First-principles data

cubic NbRh2 (Fd-3m, No. 227)
functional: optB86b-vdW
heat of formation: -0.18 eV/atom

monoclinic HfSnS4 (Cm, No. 8)
functional: r2SCAN+D3(BJ)
average volume per atom: 22.8 A^3/atom

InGa2N3 (P3m1), -1.2% biaxial strain in the (0001) plane
functional: DFT (r2SCAN)
average volume per atom: 12.6 A^3/atom

tetragonal WPd3In2 (P4/mmm, No. 123)
functional: SCAN+rVV10
average volume per atom: 16.2 A^3/atom

MnReRh4Al6 (I4/mmm)
functional: hybrid DFT (HSE06)
calculated E_gap: 0.00 eV

CuGaI4 (I-4)
functional: CHGNet 0.3.0+D3(BJ) (machine-learned potential)
remark: doubtful: it relaxed to a cell whose proportions differ from the given one's by over 8%
average volume per atom: 33.7 A^3/atom
measured: volume = 35.91 Å³/atom (diffraction)

rhombohedral ordered Sc0.5In0.5N (R-3m, No. 166), biaxially strained by -1.5% in the (0001) plane
functional: DFT (r2SCAN)
average volume per atom: 11.8 A^3/atom

hexagonal TaMoInC (P-6m2, No. 187)
functional: DFT (r2SCAN)
electron-phonon resistivity at 300 K: 39.2 μΩ cm

GaAl2BP4 (Pmm2), at 4.5 GPa
functional: hybrid DFT (HSE06)
calculated E_gap: 1.57 eV

IrSbP (P21/c), +3% biaxial strain in the (001) plane
functional: DFT (PBEsol)
lowest zone-center optical phonon frequency (negative if imaginary): 94.34 1/cm

trigonal Ga2AlPAs2 (P3m1, No. 156)
functional: hybrid DFT (HSE06)
calculated E_gap: 1.95 eV

fluorite ThO2, P = 9 GPa
functional: DFT (PBEsol)
average volume per atom: 13.8 A^3/atom
measured: ThO2 (Fm-3m) at ambient pressure: volume = 14.57 Å³/atom (diffraction)

orthorhombic TiGaSi (Cmcm, No. 63), biaxially strained by +1.2% in the (001) plane
functional: DFT (PBEsol)
average DOS within approximately ±0.2 eV of the Fermi level: 0.518 states/eV per atom
elastic strain energy: 2.971 meV atom⁻¹
mean in-plane stress (negative in compression): 2.580 GPa

W4C3 (R3m)
functional: DFT (PBEsol)
elastic modulus C33: 534.0 GPa
elastic modulus C44: 112.1 GPa
Poisson's ratio (Voigt–Reuss–Hill average): 0.351
isotropic aggregate VP: 5.677 km/s
vt (polycrystal): 2.720 km/s
θD from the mean sound velocity: 408.5 K

tetragonal ZrTaV2Ge2 (P4mm, No. 99)
functional: LAK
average DOS within approximately ±0.2 eV of the Fermi level: 0.361 states/eV per atom

MgHgZn2Te4 (I-4)
functional: AM05
calculated lowest direct band-gap energy E_dir: 0.847 eV